Calculated properties

- Sr2TiO3F2 (1 0 0) (P4/nmm), d_slab = 9.4 Å: HSE theoretical band-gap energy 4.23 eV [experimental value: bulk Sr2TiO3F2 (P4/nmm): band gap = 3.36 eV (powder, 295 K, diffuse reflectance)]
- Ca4MgAg5 (P4/mmm), Sc substituting for Ca (8-fold site), 1 in 16: PET-OMat-S (machine-learned potential) substitution energy 0.09 eV
- SnGeSi2O8 (P-4): HSE theoretical largest Eg near the Fermi energy 5.681 eV, theoretical energy gap between occupied and unoccupied states 5.681 eV
- Cu6NbWTe8 (P-4m2), neutral copper-on-tellurium antisite (Cu_Te) (next to 3 Cu and 1 W), 32-atom simulation cell, with respect to the elemental phases: GGA-PBEsol defect formation enthalpy ΔHf 2.73 eV
- Cs2TeCl4Br2 (I4/mmm): GGA-PBEsol min. optical phonon freq. at Γ (imag. as negative) 28.98 cm⁻¹
- Au5Cu3Sn8 (P3m1), Al substituting for Sn (site 6 of 8), 1 in 24: r2SCAN+SOC average DOS within approximately ±0.4 eV of the Fermi level 0.326 states/eV per atom
- wurtzite-derived Zn2PN3, arsenic dopant on a phosphorus site (As_P), 1 in every 6 substituted: r²SCAN substitution energy 2.80 eV
- In2Te3 (R-3c), (10-11) surface, 9.2 Å film: HSE theoretical Eg^dir 1.186 eV [experimental value: bulk In2Te3 (F-43m): smallest direct gap = 1.14 eV (298 K)]
- Ca2CoPtN (P4/mmm): r²SCAN unit cell dimension a 4.987 angstrom, lattice parameter c 3.455 angstrom
- YHfSb (P4/nmm): r²SCAN average DOS within approximately ±0.2 eV of the Fermi level 0.754 states/eV per atom
- Na5Cl4Br (C2/m), (110) surface, 7.6 Å film: HISS theoretical Eg^dir 6.135 eV
- SrCa2Zn3 (P4/mmm), (110) surface, 5.2 Å film: BLYP work function 1.20 eV
- Y3GaS6 (Cmc2_1), tin dopant on a gallium site (Sn_Ga), 1 in every 4 substituted: HSE theoretical largest Eg near the Fermi energy 1.420 eV, theoretical energy gap between occupied and unoccupied states 0.816 eV, cell spin magnetic moment 1 μ_B, maximum local spin moment 0.218 μ_B [experimental value: undoped Y3GaS6 (Cmc21): band gap = 2.88 eV (powder, optical absorption edge)]
- BaReF6 (11-20) (R-3m), d_slab = 7.5 Å: r²SCAN EA 3.53 eV
- ZnCd7SeTe7 (Pmm2): GGA-PBEsol mean atomic volume 32.6 Å³/atom
- ScHfIrCu (F-43m), (110) surface, 4.5 Å film: r²SCAN average nearest-neighbor distance 2.607 angstrom, vertical distance between the film's topmost and bottommost nuclei 2.600 angstrom, shortest nearest-neighbor distance 2.583 angstrom
- Hf2Pt2InSb (1 1 0) (I-42d), d_slab = 4.5 Å: mBEEF (remark: doubtful: it includes the strain energy of another functional's geometry) surface energy per unit area 1.68 J/m^2
- Rh4NiZn, film, in (100) orientation,, thickness t ≈ 13 Å (ordered-cell indices), Co substitution at the outermost Ni sites: GGA-PBEsol total magnetic moment per atom 0.15 μB/atom
- Mg2SeTe (1 1 0) (I-42d), d_slab = 17.5 Å: GGA-PBEsol EA 3.57 eV
- Au2Cu3, film, in (001) orientation,, around 15 Å in thickness: HSE average DOS within approximately ±0.2 eV of the Fermi level 0.219 states/eV per atom
- Y4PdNi (0 0 1) (C2/c), d_slab = 5.1 Å: GGA-PBEsol average DOS within approximately ±0.2 eV of the Fermi level 1.116 states/eV per atom
- Cu2MnSiS4 (Pmn2_1), tellurium dopant on a sulfur site (Te_S) (site 2 of 3), 1 in every 16 substituted: r²SCAN unit cell dimension a 7.558 angstrom, cell length b 6.407 angstrom, lattice parameter c 6.227 angstrom, mean dopant-site bond length (CN = 4) 2.551 angstrom, ΔV_atom/V_atom 2.437 %
- Nb4NiPdS8 (P-1): PET-OMat-S (machine-learned potential) Voigt–Reuss–Hill shear modulus 40.60 GPa, E_VRH 106.4 GPa, max. Γ phonon freq. (computed cell) 385.7 cm⁻¹, E_mix (ref. Nb2PdS4 and Nb2NiS4, both C2/m) 7.769 meV per atom, Poisson's ratio from the Hill-averaged bulk and shear moduli 0.310, polycrystalline longitudinal sound velocity 5.195 km/s
- Be2Ag4SiGeTe8 (Amm2): GGA-PBEsol mean atomic volume 27.7 Å³/atom
- TaMoN (1 0 1) (P4/nmm), d_slab = 8.6 Å: r2SCAN+SOC average DOS within approximately ±0.2 eV of the Fermi level 0.490 states/eV per atom
- Li2AgMnCl6 (P1), selenium dopant on a chlorine site (Se_Cl) (site 5 of 6), doped with 16.7% selenium: r²SCAN (remark: doubtful) cell spin magnetic moment 3 μ_B, maximum local spin moment 3.885 μ_B
- CuAg3Al4O8 (R-3m): LDA (remark: doubtful: it includes the strain energy of another functional's geometry) E_form -2.25 eV per atom
- MgAu4CuAl2 (R-3m): r2SCAN+D3(BJ)-ATM mean atomic volume 15.7 Å³/atom
- β-cristobalite silica (I-42d), neutral silicon vacancy (V_Si), 24-site supercell, μ_O at the O-rich limit: GGA-PBEsol defect formation enthalpy ΔHf 8.02 eV
- Mn2CoZn (1 1 0) (P4mm), d_slab = 6.0 Å: HISS (remark: doubtful: the run may have ended in a false, metastable or unconverged electronic or spin state) average DOS within approximately ±0.2 eV of the Fermi level 0.194 states/eV per atom, spin polarisation near the Fermi level 36.01 %, maximum local spin moment 4.194 μ_B
- NbMo4 (I4/m): HISS theoretical band-gap energy 0.00 eV
- bismuth selenide (Cm): DD-PBE0 theoretical band-gap energy 0.51 eV [experimental value: Bi2Se3 (trigonal layered, R-3m): band gap = 0.2 eV (optical measurement)]